Computed values

According to PBEsol, the (100) face of SiGe [#119] (slab thickness 5.9 Å, H-passivated) has an electron affinity of 3.3 eV.
At the r²SCAN+D3(BJ) level, a 2D sheet of GaInSe2 [#156] (2 ML) (remark: doubtful) shows an electron affinity of 4.6 eV.
According to LDA, the (100) face of rutile-type silica (thickness t = 10.5 Å) has an electron affinity of 4.1 eV. Experiment gives SiO2 (amorphous) an electron affinity of 0.9 eV (298 K).
According to PBE, the (100) face of InScLi2O4 [#119] (thickness t = 6.4 Å) has an electron affinity of 2.6 eV.
According to r²SCAN, the (001) face of rock-salt sodium chloride [#225] (thickness t = 5.6 Å) has an electron affinity of 1.2 eV. Measurements on NaCl (Fm-3m) find an electron affinity of 0.8 eV (published photoelectric threshold minus luminescence-excitation gap).
According to r²SCAN, the (11-20) face of InBNP [#156] (thickness t = 5.1 Å) has an electron affinity of 4.4 eV.
At the LDA level, the (10-10) surface of AlVC2 [P63mc] (5.7 Å film) shows an electron affinity of 5.1 eV.
At the PBE0@PBE level, the (100) face of beta-gallium oxide [#12] (thickness t = 18.2 Å) shows an electron affinity of 4.3 eV. In experiments on it, the electron affinity is 4 eV (single crystal, (100) face, photoemission spectroscopy).
At the r²SCAN level, the (010) face of In3AsSb2 [#44] (thickness t = 6.8 Å) shows an electron affinity of 4.4 eV.
According to PBE, the (10-10) face of hexagonal gallium phosphide (thickness t = 10.1 Å) has an electron affinity of 3.8 eV. Measurements on GaP (F-43m) find an electron affinity of 4 eV (300 K).
At the PBEsol level, the (110) surface of LiVF4 [I41/a] (6.9 Å film) shows an electron affinity of 4.0 eV.
At the PBE+D3(BJ) level, the (11-20) face of Ga2CS [#160] (thickness t = 3.5 Å) shows an electron affinity of 3.9 eV.
According to LDA, the (110) face of boron nitride (BN) [#216] (thickness t = 9.0 Å) has an electron affinity of 4.8 eV. When BN (cubic, F-43m) is measured, the electron affinity is -0.3 eV.
According to rSCAN, a neutral S-on-Mo antisite defect (S_Mo) in a sheet of W2MoS6 (simulation box of 36 atoms) has an electron affinity of 5.0 eV.
According to HSE06@PBE, the (010) surface of HfZrO4 [Pmmn] (3.6 Å film) has an electron affinity of 1.9 eV.
According to HSE06, a sheet of HfS2 has an electron affinity of 4.8 eV.
At the LDA level, the (110) surface of chalcopyrite AgGaS2 [I-42d] (4.0 Å film) shows an electron affinity of 4.1 eV.
According to HSE06@PBE, the (11-20) surface of GaAlPSb [R3m] (8.3 Å film) has an electron affinity of 3.8 eV.
According to r²SCAN+D4, a 2D sheet of AsPS3 [#14] (2 ML) has an electron affinity of 3.8 eV.
According to HSE06@PBE, the (11-20) surface of wurtzite CdS [P63mc] (10.3 Å film) has an electron affinity of 4.0 eV. Experimentally, CdS (P63mc) has an electron affinity of 4.5 eV (approximate value).
At the PBE level, the (100) face of bismuth indate (BiInO3) [#62] (thickness t = 12.2 Å) shows an electron affinity of 3.8 eV.
At the SCAN level, the (11-20) surface of Al2GaP2As [P3m1] (5.9 Å film) shows an electron affinity of 5.0 eV.
According to PBEsol, the (110) face of magnesium chromate (MgCrO4) [#141] (thickness t = 9.4 Å) (remark: doubtful) has an electron affinity of 5.7 eV.
According to PBEsol, the (10-10) face of hexagonal-diamond germanium (slab thickness 6.9 Å, H-passivated) has an electron affinity of 3.6 eV.
At the LDA level, a sheet of Ge5SiAsP5 [Cm] (1 layer) (remark: doubtful) shows an electron affinity of 4.1 eV.
At the r²SCAN level, the (11-20) face of ZnHgSeTe [#160] (thickness t = 8.6 Å) shows an electron affinity of 4.3 eV.
At the PBEsol level, the (11-20) face of InScO3 [#161] (thickness t = 10.8 Å) shows an electron affinity of 4.5 eV.
At the PBEsol level, the (0001) face of AlInTe3 [#148] (thickness t = 6.5 Å) shows an electron affinity of 4.7 eV.
According to r²SCAN, the (001) face of ruthenium disulfide (RuS2) [#58] (thickness t = 19.8 Å) has an electron affinity of 4.7 eV.
At the PBEsol level, the (11-20) face of GaInP2 [#156] (thickness t = 10.0 Å) shows an electron affinity of 4.0 eV.
According to PBEsol, a (100)-oriented film of zinc oxide (ZnO) (slab thickness of about 11 Å) has an electron affinity of 4.7 eV.
At the LDA level, a 2D sheet of boron phosphide (BP) [#194] (2 ML) shows an electron affinity of 5.2 eV.